DFT results

crystal; space group; case; functional; remark; result; experimental value
(110) ScV4Ru5 surface; No. 123; t_film = 4.2 Å; DFT-r2SCAN; -; "⟨dNN⟩ 2.421 Å; extent of the slab's atomic coordinates along the surface normal 2.480 Å; shortest nearest-neighbor distance 2.330 Å"; -
(11-20) Cu3Al4 surface; No. 160; t_film = 4.1 Å; PET-OMat-S (machine-learned potential); doubtful: the cells may differ in a second way, such as a distortion that only some of them made, so their differences needn't come from the stated change; surface energy σ 1.14 J m⁻²; -
Nb2Mn3Rh; No. 194; copper replacing rhodium, substitution level 1/6; GAM; doubtful: it includes the strain energy of another functional's geometry; energy of substitution 0.93 eV; -
La2BiO2; No. 139; -; DFT-PBEsol; -; "a 4.032 Å; unit cell dimension c 14.07 Å"; a = 4.084 Å (powder)
(100) SrLa2Sn2 surface; No. 127; t_film = 9.0 Å; SG4; -; work function 2.58 eV; -
CaCo2P2; -; thin (100)-oriented layer, ~8 Å thick, indexed on the ordered crystal's axes, outermost Ca replaced by Sr; DFT-HSE06; -; calculated E_gap 0.00 eV; -
Hf5In; No. 123; -; DFT-HSE06; -; density of states within about 0.4 eV of the Fermi energy 0.751 states/eV per atom; -
Pb3S2Te; No. 15; indium replacing lead (site 1 of 2), substitution level 1/18; DFT-PBEsol; -; calculated energy of the lowest unoccupied state relative to the highest occupied state 0.000 eV; -
Zr6C5; No. 12; -; PET-MAD-S 1.6 (machine-learned potential); -; lowest ω_opt(Γ) (< 0 if imaginary) 166.2 cm⁻¹; -
LaRhP; No. 109; strontium replacing lanthanum, substitution level 1/10; DFT-PBEsol; -; energy of substitution 1.09 eV; -
NiGaSn; No. 216; -; DFT-PBEsol; -; density of states within about 0.4 eV of the Fermi energy 0.355 states/eV per atom; -
antiferrodistortive SrTiO3; -; barium replacing strontium, substitution level 1/8; DFT-r2SCAN; -; energy of substitution 0.30 eV; -
(10-10) CoCuSn2 surface; No. 164; t_film = 3.4 Å; DFT-PBEsol; -; net spin moment 0.17 μB per atom; -
NbVO5; Pnma; -; vdW-DF-cx; -; "calculated largest spacing between adjacent energy levels near the Fermi level 1.891 eV; calculated energy of the lowest unoccupied state relative to the highest occupied state 1.891 eV"; -
Zr8N2O; C2/m; -; MACE-MPA-0 (machine-learned potential); -; average volume per atom 17.6 Å³/atom; -
Sr2Bi2O5; No. 11; zirconium replacing bismuth (site 1 of 2), substitution level 1/8; DFT (LDA); doubtful; "net spin magnetisation per cell 0.226 Bohr magnetons; largest single-site spin moment (m_max) 0.022 Bohr magnetons"; -